Calculated properties

crystal  space group  system  functional  remark  result  experimental value
orthorhombic BAlSbAs  #26  Pm order with 67% unlike pairs  PBEsol  -  crystallographic density Dx 4.788 g/cm^3; mean NN distance 2.272 Å  -
cubic Si₇C  #215  -  PET-OMat-S (machine-learned potential)  -  cell volume per atom 17.5 Å^3/atom  -
B4N3P  R-3m  -  PBE+D3(BJ)  -  theoretical direct band gap 2.658 eV  -
trigonal HfTiN₂  #164  -  PBEsol  -  crystallographic density Dx 9.767 g/cm^3; mean NN distance 2.193 Å; lattice constant a 3.042 Å; lattice parameter c 5.398 Å; average nearest-neighbor distance at the 6-coordinate Ti site 2.170 Å  -
trigonal FeAl₂F₉  #164  +2% biaxial strain in the (0001) plane, other dimensions held  PET-OMat-S (machine-learned potential)  -  energy difference ΔE with respect to the unstrained lattice 7.750 meV per atom; half-trace of the in-plane stress tensor (compression negative) 4.583 GPa  -
trigonal La₃YO₆  #156  -  PBE0@PBE  -  theoretical energy gap 6.51 eV  -
tetragonal Fe₂PCl  #99  -  rev-vdW-DF2  -  lattice constant a 3.439 Å; lattice parameter c 5.664 Å; crystallographic density Dx 4.416 g/cm^3; mean NN distance 2.313 Å; minimum distance from P to its nearest neighbors 2.283 Å; maximum distance from P to its first-shell neighbors 2.283 Å  -
orthorhombic Co₃Ni₂Si₁₀  #71  -  MACE-MPA-0 (machine-learned potential)  -  bulk elastic modulus 188 GPa  -
orthorhombic Mo₄IrPt₃  #25  -1.5% biaxial strain in the (001) plane  LDA  -  cell volume per atom 14.2 Å^3/atom  -
orthorhombic VWN₂  #38  +1.5% uniaxial strain along [001]  PBEsol  -  lattice constant a 2.795 Å; b lattice parameter 5.458 Å; lattice parameter c 9.825 Å; crystallographic density Dx 11.64 g/cm^3; mean NN distance 2.108 Å; minimum distance from N to its nearest neighbors 2.101 Å  -
tetragonal InAlP₂  #115  -1% biaxial strain in the (001) plane  WC  -  theoretical energy gap 1.41 eV  In0.5Al0.5P (zincblende random alloy, F-43m): smallest direct gap = 2.6 eV (film, low-temperature optical absorption)
CdSnO3  R32  -  LDA  -  isotropic shear modulus μ (Hill approximation) 51.25 GPa; Young's modulus (Voigt–Reuss–Hill average) 139.6 GPa; C11 268.9 GPa; C12 173.7 GPa; C13 117.1 GPa  -
RhCuAl4  P4/mmm  at 10 GPa  r²SCAN  -  cell volume per atom 15.2 Å^3/atom  -
TeMoO6  -  sheet  rVV10  doubtful: the gap is so narrow that the bands may be crossed or inverted  theoretical energy gap 0.06 eV  -
rhombohedral PtFe₃SiS₂  #166  -  PET-OMat-S (machine-learned potential)  doubtful: it relaxed to a cell whose proportions differ from the given one's by over 8%  E_form -0.08 eV/atom  -
tetragonal scandium tantalate  #115  at 10 GPa  PBEsol  -  theoretical energy gap 2.60 eV  -
orthorhombic Hf₄CN₂  #67  -  r²SCAN  -  theoretical energy gap 0.00 eV  -
VCrP8  C2  -  AM05  -  E_form -0.39 eV/atom  -
rhombohedral Pb₈S₆SeTe  #166  -1.5% uniaxial strain along [0001]  WC  doubtful: the gap is so narrow that the bands may be inverted  CBM effective mass 0.13 m_0  -
trigonal InBN₂  #156  -  PBE  -  CBM effective mass 0.19 m_0  -
hexagonal Zn₂PBr  #187  -  r²SCAN  -  E_form -0.20 eV/atom  -
germanium selenide  -  freestanding sheet, +2% uniaxial strain in its plane, at right angles to a shortest lattice vector, other dimensions held  PBEsol  -  electron affinity (EA) 3.48 eV  -
CsCl-type RuSi  Pm-3m  -4.5% uniaxial strain along [001]  PBEsol  -  cell volume per atom 12.1 Å^3/atom  -
CuPt-ordered InGaAs2  R3m  -  PBE  -  crystallographic density Dx 5.200 g/cm^3; mean NN distance 2.539 Å; lattice constant a 4.223 Å; lattice parameter c 20.74 Å; average nearest-neighbor distance at the 4-coordinate As site 2.590 Å  -